First-principles data

| Compound | Symmetry | Theory | Polycrystalline longitudinal sound velocity [km s⁻¹] | S-wave velocity of the polycrystalline material [km s⁻¹] | Debye temperature from elastic wave velocities [K] | lab value |
|---|---|---|---|---|---|---|
| fcc copper | - | PET-OMat-S (machine-learned potential) | 4.848 | 2.337 | 343.8 | longitudinal speed of sound 4.76 km/s (293 K, ultrasonic), transverse speed of sound 2.33 km/s (annealed), Debye temperature 315 K (3-layer polytype, calorimetric, fitted where Cm = half of 3R) |
| SnGeSi18 | Cm | GFN1-xTB (tight binding) | 7.347 | 4.101 | 481.5 | - |
| B1 scandium nitride | - | RPBE | 9.576 | 5.925 | 854.7 | Debye temperature 721 K |
| Al3Ga3AsP5 | Cm | GFN1-xTB (tight binding) | 5.784 | 3.284 | 388.0 | - |
| cubic boron nitride | - | r2SCAN | 16.30 | 10.73 | 1936 | longitudinal speed of sound 16420 m/s (zinc blende, average calculated from measured elastic moduli), transverse speed of sound 10780 m/s (zinc blende, average calculated from measured elastic moduli), Debye temperature 1700 K (zincblende) |
| Al2Ga5InP6Sb2 | Pm | MACE-MPA-0+D3(BJ) (machine-learned potential) | 5.016 | 2.545 | 300.4 | - |
| Al4PSb2As | I-4 | MACE-MPA-0 (machine-learned potential) | 5.403 | 2.939 | 332.1 | - |
| Al4As2PSb | Pm | PET-MAD-S 1.6 (machine-learned potential) | 5.648 | 3.220 | 370.1 | - |
| cubic aluminum arsenide | - | PBEsol | 5.816 | 3.264 | 380.4 | longitudinal speed of sound 5.7 km/s (approximate, derived from GaAs/AlAs superlattice line frequencies with elastic model, along growth axis, Raman folded acoustic phonons), Debye temperature 416 K (single crystal) |
| zinc-blende gallium nitride | - | PET-MAD-S 1.6 (machine-learned potential) | 7.418 | 4.246 | 624.6 | GaN (P63mc): longitudinal speed of sound 7.8 km/s (from the single-crystal elastic constants), transverse speed of sound 4.44 km/s (from the single-crystal elastic constants), Debye temperature 600 K (298 K) |
| Lu4S5O | C2 | PBEsol | 4.282 | 2.108 | 255.2 | - |
| cubic diamond (carbon) | - | PBE | 17.95 | 12.18 | 2214 | longitudinal speed of sound 18000 m/s, or 18 km/s (diamond, average value), transverse speed of sound 12.304 km/s (cubic, 0 K), Debye temperature 1850 K (diamond, 300 K, calorimetric) |